Computed values

A-type Y2O3 [P-3m1]
functional: DFT-PBE
shear modulus (Hill average): 42.45 GPa
Young's modulus (Hill average): 115.6 GPa
energy relative to the Ia-3 structure: 71.30 meV/atom
Poisson's ratio (Hill average): 0.362
longitudinal speed of sound in a polycrystal: 5.998 km/s
experiment: Y2O3 (Ia-3): shear modulus 65 GPa, longitudinal speed of sound 6.88 km/s (at room temperature, by a pulse-echo method, on a polycrystal); Y2O3 (bixbyite, Ia-3): Young's modulus 175 GPa; Y2O3 (cubic, Ia-3): Poisson's ratio 0.292 (polycrystal, 298 K, resonance)

cubic SrZrO3
functional: DFT-PBE
shear modulus (Hill average): 89.79 GPa
Young's modulus (Hill average): 225.4 GPa
elastic constant C11: 313.2 GPa
elastic constant C12: 73.35 GPa
elastic constant C44: 73.88 GPa
experiment: SrZrO3 (perovskite, Pnma): Young's modulus 170 GPa

orthorhombic NaLi2O3 [Amm2, orthorhombic]
functional: MACE-MPA-0 (machine-learned potential)
shear modulus (Hill average): 15.99 GPa
Young's modulus (Hill average): 42.97 GPa
Poisson's ratio (Hill average): 0.343
longitudinal speed of sound in a polycrystal: 5.641 km/s
transverse speed of sound in a polycrystal: 2.757 km/s
elastic Debye temperature: 412.6 K

AuCuIn2 [P-3m1]
functional: PET-OMat-S (machine-learned potential)
shear modulus (Hill average): 13.94 GPa
Young's modulus (Hill average): 39.16 GPa
elastic constant C11: 76.41 GPa
elastic constant C12: 67.20 GPa
elastic constant C13: 50.55 GPa
elastic constant C33: 131.1 GPa

Al3V3N8 [P-6]
functional: PET-OMat-S (machine-learned potential)
shear modulus (Hill average): 45.11 GPa
Young's modulus (Hill average): 123.9 GPa
elastic constant C11: 219.3 GPa
elastic constant C12: 141.8 GPa
elastic constant C13: 114.4 GPa
elastic constant C33: 289.6 GPa

monoclinic PdNiIn2 [P21/m, monoclinic]
functional: SevenNet-l3i5 (machine-learned potential)
shear modulus (Hill average): 21.55 GPa
Young's modulus (Hill average): 60.45 GPa

hexagonal LuAl5 [P6/mmm, hexagonal]
functional: MACE-MPA-0 (machine-learned potential)
shear modulus (Hill average): 24.29 GPa
Young's modulus (Hill average): 66.08 GPa
elastic constant C11: 119.3 GPa
elastic constant C12: 66.80 GPa
elastic constant C13: 51.14 GPa
elastic constant C33: 132.7 GPa

cubic As2O3
functional: r2SCAN+D3(BJ)
shear modulus (Hill average): 11.57 GPa
Young's modulus (Hill average): 27.37 GPa
elastic constant C11: 26.11 GPa
elastic constant C12: 8.51 GPa
elastic constant C44: 13.91 GPa
experiment: As2O3 (amorphous): shear modulus 4.5 GPa, Young's modulus 11.9 GPa

orthorhombic NiCo2B [Pnma, orthorhombic]
functional: MACE-MPA-0 (machine-learned potential)
shear modulus (Hill average): 93.01 GPa
Young's modulus (Hill average): 246.1 GPa
Poisson's ratio (Hill average): 0.323
longitudinal speed of sound in a polycrystal: 6.557 km/s
transverse speed of sound in a polycrystal: 3.351 km/s
elastic Debye temperature: 529.8 K

Y2Sc2InN5 [P1], P1 order with 63% unlike pairs
functional: MACE-MPA-0 (machine-learned potential)
shear modulus (Hill average): 117.9 GPa
Young's modulus (Hill average): 288.2 GPa
highest zone-centre vibration of the computed cell: 597.3 cm⁻¹
energy relative to the C2/m order: -0.157 meV/atom
Poisson's ratio (Hill average): 0.222
longitudinal speed of sound in a polycrystal: 7.594 km/s

cubic ordered Sn0.5Si0.5O2 [F-43m, cubic]
functional: DFT-PBE
shear modulus (Hill average): 22.55 GPa
Young's modulus (Hill average): 62.73 GPa
elastic constant C11: 110.6 GPa
elastic constant C12: 88.58 GPa
elastic constant C44: 36.30 GPa

BAs [P-6m2]
functional: r2SCAN+rVV10
shear modulus (Hill average): 40.25 GPa
Young's modulus (Hill average): 99.42 GPa
elastic constant C11: 356.4 GPa
elastic constant C12: 100.5 GPa
elastic constant C13: -0.53 GPa
experiment: BAs (cubic, F-43m): Young's modulus 388 GPa (single crystal); BAs (zincblende, F-43m): shear modulus 128 GPa (single crystal, averaged)

monoclinic Fe7Co [P2/m, monoclinic]
functional: MEAM (force field)
shear modulus (Hill average): 81.82 GPa
Young's modulus (Hill average): 213.7 GPa

NbTaMo2 [P4/mmm]
functional: PET-OMAD-S (machine-learned potential)
shear modulus (Hill average): 54.89 GPa
Young's modulus (Hill average): 151.4 GPa
elastic constant C11: 319.4 GPa
elastic constant C12: 152.5 GPa
elastic constant C13: 152.5 GPa
elastic constant C33: 320.9 GPa

tetragonal PtIrGeSi [P4mm, tetragonal]
functional: PET-OMat-S (machine-learned potential)
shear modulus (Hill average): 48.56 GPa
Young's modulus (Hill average): 133.8 GPa
elastic constant C11: 199.3 GPa
elastic constant C12: 187.7 GPa
elastic constant C13: 137.2 GPa
elastic constant C33: 341.7 GPa

cubic ZnWO4 [F-43m, cubic]
functional: MACE-MPA-0+D3(BJ) (machine-learned potential)
shear modulus (Hill average): 7.64 GPa
Young's modulus (Hill average): 22.00 GPa
elastic constant C11: 66.42 GPa
elastic constant C12: 57.80 GPa
elastic constant C44: 11.22 GPa
Poisson's ratio (Hill average): 0.440

Be2Cd2HgSe5 [P3m1]
functional: PET-MAD-S 1.6 (machine-learned potential)
shear modulus (Hill average): 19.28 GPa
Young's modulus (Hill average): 51.57 GPa
elastic constant C11: 69.95 GPa
elastic constant C12: 37.41 GPa
elastic constant C13: 37.09 GPa
elastic constant C33: 127.3 GPa

trigonal C7Si [P3m1, trigonal]
functional: PET-OMAD-S (machine-learned potential)
shear modulus (Hill average): 326.0 GPa
Young's modulus (Hill average): 736.2 GPa
elastic constant C11: 771.9 GPa
elastic constant C12: 161.2 GPa
elastic constant C13: 30.18 GPa
elastic constant C33: 993.4 GPa

wurtzite MgO [P63mc, hexagonal]
functional: DFT-PBEsol
shear modulus (Hill average): 41.08 GPa
Young's modulus (Hill average): 110.0 GPa
elastic constant C11: 195.3 GPa
elastic constant C12: 104.2 GPa
elastic constant C13: 99.89 GPa
experiment: MgO (Fm-3m): Young's modulus 300 GPa (298 K); MgO (periclase, Fm-3m): shear modulus 130 GPa (298 K)

hexagonal ordered Si0.5Ge0.5 [P63/mmc, hexagonal]
functional: SevenNet-l3i5 (machine-learned potential)
shear modulus (Hill average): 16.85 GPa
Young's modulus (Hill average): 47.05 GPa
elastic constant C11: 80.75 GPa
elastic constant C12: 64.90 GPa
elastic constant C13: 74.62 GPa
elastic constant C33: 118.4 GPa

tetragonal CuAgCl2 [P-4m2, tetragonal]
functional: DFT-PBEsol
shear modulus (Hill average): 4.57 GPa
Young's modulus (Hill average): 13.29 GPa
elastic constant C11: 54.59 GPa
elastic constant C12: 36.78 GPa
elastic constant C13: 50.65 GPa

tetragonal K2Mg2SbBi [P4mm, tetragonal]
functional: DFT-PBE
shear modulus (Hill average): 13.65 GPa
Young's modulus (Hill average): 33.70 GPa
elastic constant C11: 49.69 GPa
elastic constant C12: 6.84 GPa
elastic constant C13: 11.97 GPa

orthorhombic ordered Hf0.25Zr0.75Si2 [C222, orthorhombic]
functional: PET-MAD-S 1.6 (machine-learned potential)
shear modulus (Hill average): 85.13 GPa
Young's modulus (Hill average): 207.1 GPa

2H-ZnSe
functional: SevenNet-0 (machine-learned potential)
shear modulus (Hill average): 22.65 GPa
Young's modulus (Hill average): 60.08 GPa
elastic constant C11: 88.97 GPa
elastic constant C12: 46.46 GPa
elastic constant C13: 35.77 GPa
elastic constant C33: 104.2 GPa
experiment: ZnSe (F-43m): shear modulus 29 GPa (polycrystal, 298 K); ZnSe (cubic, F-43m): Young's modulus 67.2 GPa

monoclinic Ti2GeSiO8 [C2/m, monoclinic]
functional: rigid-ion Morse (force field)
shear modulus (Hill average): 139.4 GPa
Young's modulus (Hill average): 354.6 GPa
Poisson's ratio (Hill average): 0.272
longitudinal speed of sound in a polycrystal: 9.784 km/s
transverse speed of sound in a polycrystal: 5.473 km/s
elastic Debye temperature: 852.0 K

trigonal SnSi5 [P3m1, trigonal]
functional: GFN1-xTB (tight binding)
shear modulus (Hill average): 34.61 GPa
Young's modulus (Hill average): 90.19 GPa
elastic constant C11: 123.7 GPa
elastic constant C12: 52.43 GPa
elastic constant C13: 46.06 GPa
elastic constant C33: 151.2 GPa

PbSrTi2O6 [Fm-3m]
functional: MACE-MPA-0 (machine-learned potential)
shear modulus (Hill average): 96.79 GPa
Young's modulus (Hill average): 245.0 GPa
elastic constant C11: 293.5 GPa
elastic constant C12: 114.5 GPa
elastic constant C44: 102.0 GPa
Poisson's ratio (Hill average): 0.266

tetragonal Ir2Cu [I4/mcm, tetragonal]
functional: PET-OMat-S (machine-learned potential)
shear modulus (Hill average): 47.74 GPa
Young's modulus (Hill average): 134.4 GPa
elastic constant C11: 289.9 GPa
elastic constant C12: 216.9 GPa
elastic constant C13: 200.0 GPa
elastic constant C33: 392.4 GPa

tetragonal Ta2Ag [I4/mcm, tetragonal]
functional: EAM (force field)
shear modulus (Hill average): 56.35 GPa
Young's modulus (Hill average): 155.1 GPa
elastic constant C11: 279.6 GPa
elastic constant C12: 220.2 GPa
elastic constant C13: 160.2 GPa
elastic constant C33: 260.6 GPa

tetragonal YSc2InN4 [I4/mmm, tetragonal]
functional: DFT-PBEsol
shear modulus (Hill average): 122.0 GPa
Young's modulus (Hill average): 301.4 GPa
elastic constant C11: 341.3 GPa
elastic constant C12: 100.7 GPa
elastic constant C13: 120.8 GPa

AgCu5Sn2 [Pm]
functional: PET-OMAD-S (machine-learned potential)
shear modulus (Hill average): 38.23 GPa
Young's modulus (Hill average): 102.7 GPa

cubic BaZrO3 [Pm-3m]
functional: DFT-PBEsol
shear modulus (Hill average): 97.97 GPa
Young's modulus (Hill average): 244.8 GPa
Poisson's ratio (Hill average): 0.250
longitudinal speed of sound in a polycrystal: 6.835 km/s
transverse speed of sound in a polycrystal: 3.948 km/s
experiment: shear modulus 103 GPa (cubic perovskite), Young's modulus 243 GPa, Poisson's ratio 0.31